{"formula": "B3N2P", "sg": "P3m1, no. 156", "case": "point defect S_P, 1 in 4", "xc": "GFN1-xTB (tight binding)", "N(E) within ~0.4 eV of EF [states/eV per atom]": 0.117}
{"formula": "AuAg", "sg": "R-3m, no. 166", "case": "neutral point defect O_i, 32-atom cell", "xc": "DFT (PBE)", "remark": "doubtful", "N(E) within ~0.4 eV of EF [states/eV per atom]": 0.276}
{"formula": "HfTaC2", "sg": "R-3m, no. 166", "xc": "DFT (PBE)", "N(E) within ~0.4 eV of EF [states/eV per atom]": 0.264}
{"formula": "PdSe2", "sg": "Pa-3, no. 205", "case": "neutral point defect Se_Pd, 24-atom cell", "xc": "optB86b-vdW", "N(E) within ~0.4 eV of EF [states/eV per atom]": 0.552}
{"formula": "RhPt", "sg": "R-3m", "xc": "DFT (PBEsol)", "N(E) within ~0.4 eV of EF [states/eV per atom]": 1.552}
{"formula": "TaNbCo4", "sg": "F-43m", "case": "neutral Ta vacancy, 24-atom cell", "xc": "DFT (PBEsol)", "N(E) within ~0.4 eV of EF [states/eV per atom]": 1.399, "highest spin magnetic moment among all atomic sites [μB]": 0.004}
{"formula": "MoSiC2", "sg": "P63mc", "case": "N substituting for C (next to 1 Mo and 3 Si), 6.25% N", "xc": "r2SCAN meta-GGA", "N(E) within ~0.4 eV of EF [states/eV per atom]": 0.464}
{"formula": "AgSe3", "sg": "Im-3m, no. 229", "xc": "DFT-LDA", "remark": "doubtful", "N(E) within ~0.4 eV of EF [states/eV per atom]": 0.510}
{"formula": "MnFeCo6", "sg": "Pmm2, no. 25", "xc": "DFT (PBE)", "remark": "doubtful", "N(E) within ~0.4 eV of EF [states/eV per atom]": 1.281, "electron spin polarization in an energy window around EF [%]": -23.81, "highest spin magnetic moment among all atomic sites [μB]": 2.434}
{"formula": "Nb2CP", "sg": "P63/mmc", "xc": "DFT-LDA", "N(E) within ~0.4 eV of EF [states/eV per atom]": 0.347}
{"formula": "Zr2PtZn", "sg": "P4mm, no. 99", "case": "point defect Al_Zn, 25% Al", "xc": "rVV10", "N(E) within ~0.4 eV of EF [states/eV per atom]": 0.616}
{"formula": "HfZr2Ti2N5", "sg": "R-3m, no. 166", "case": "point defect C_N (next to 6 Ti), 20% C", "xc": "revTPSS", "N(E) within ~0.4 eV of EF [states/eV per atom]": 0.320}
{"formula": "Nb4CN", "sg": "P21/m, no. 11", "xc": "MS2", "N(E) within ~0.4 eV of EF [states/eV per atom]": 0.414}
{"formula": "AgCdSb", "sg": "F-43m", "case": "Sn substituting for Sb, 1 in 8", "xc": "DFT (PBEsol)", "N(E) within ~0.4 eV of EF [states/eV per atom]": 0.340}
{"formula": "InGaPSb", "sg": "R3m, no. 160", "xc": "DFT (PBE)", "N(E) within ~0.4 eV of EF [states/eV per atom]": 0.156}
{"formula": "SnSiTe", "case": "point defect Ge_Si in a sheet, 5.56% Ge", "xc": "DFT (PBEsol)", "remark": "doubtful", "N(E) within ~0.4 eV of EF [states/eV per atom]": 0.392}
{"formula": "Pd2Si", "sg": "P31m, no. 157", "xc": "DFT-LDA", "N(E) within ~0.4 eV of EF [states/eV per atom]": 0.211}
{"formula": "AuCu3Sn4", "sg": "P2/m", "xc": "DFT (PBE)", "N(E) within ~0.4 eV of EF [states/eV per atom]": 0.366}
{"formula": "Ti2TaPd3Ge3", "sg": "Amm2, no. 38", "xc": "DFT (PBEsol)", "N(E) within ~0.4 eV of EF [states/eV per atom]": 0.579}
{"formula": "Nb6CN2", "sg": "P312, no. 149", "xc": "r2SCAN meta-GGA", "N(E) within ~0.4 eV of EF [states/eV per atom]": 0.326}
{"formula": "Zr2Ti3", "sg": "Cm, no. 8", "case": "point defect Nb_Ti (site 2 of 6), 1 in 18", "xc": "r2SCAN meta-GGA", "remark": "doubtful: the average over energy may be far from the value at the Fermi level itself, and can even change the other way", "N(E) within ~0.4 eV of EF [states/eV per atom]": 1.144}
{"formula": "Hf2CO", "sg": "R-3m, no. 166", "case": "point defect S_C, 25% S", "xc": "DFT (PBEsol)", "N(E) within ~0.4 eV of EF [states/eV per atom]": 0.333}
{"formula": "NbMo2TiN4", "sg": "P2/m, no. 10", "case": "point defect W_Mo (site 2 of 2), 25% W", "xc": "WC+SOC", "N(E) within ~0.4 eV of EF [states/eV per atom]": 0.343}
{"formula": "MoRu7", "sg": "Cmm2, no. 35", "xc": "DFT (PBE)", "N(E) within ~0.4 eV of EF [states/eV per atom]": 0.804}
{"formula": "fcc In", "xc": "PBE+D3(BJ)", "remark": "doubtful", "N(E) within ~0.4 eV of EF [states/eV per atom]": 0.490}
{"formula": "half-Heusler MnPtSb", "case": "point defect As_Sb, 1 in 8", "xc": "r2SCAN meta-GGA", "N(E) within ~0.4 eV of EF [states/eV per atom]": 0.314, "net spin magnetisation per cell [μB]": 33.19, "highest spin magnetic moment among all atomic sites [μB]": 4.168}
{"formula": "Hf", "sg": "Cmcm, no. 63", "case": "point defect Zr_Hf, under +0.75% of biaxial strain in the (10-10) plane, 3.12% Zr", "xc": "vdW-DF-cx", "N(E) within ~0.4 eV of EF [states/eV per atom]": 0.889}
{"formula": "NbWMo2S8", "sg": "P-6m2, no. 187", "xc": "optB88-vdW", "N(E) within ~0.4 eV of EF [states/eV per atom]": 0.197}
{"formula": "CaIn2Si2", "sg": "P4mm, no. 99", "case": "point defect Pb_In (site 1 of 2), 12.5% Pb", "xc": "DFT (PBEsol)", "N(E) within ~0.4 eV of EF [states/eV per atom]": 0.215}
{"formula": "NiO", "sg": "Fm-3m", "xc": "DFT (PBE)", "remark": "not the ground state", "N(E) within ~0.4 eV of EF [states/eV per atom]": 0.646, "electron spin polarization in an energy window around EF [%]": -14.16, "highest spin magnetic moment among all atomic sites [μB]": 1.352, "experiment": "ordered moment = 2.2 μB (for Ni, 300 K, magnetic X-ray scattering)"}
{"formula": "ZrPt2Se3Te3", "case": "Sb substituting for Se (next to 2 Pt and 1 Zr) in a sheet, 11.1% Sb", "xc": "r2SCAN meta-GGA", "N(E) within ~0.4 eV of EF [states/eV per atom]": 0.176}
{"formula": "TiMoS2Se2", "sg": "P-6m2, no. 187", "case": "point defect Br_S, 1 in 8", "xc": "optB88-vdW", "N(E) within ~0.4 eV of EF [states/eV per atom]": 0.381}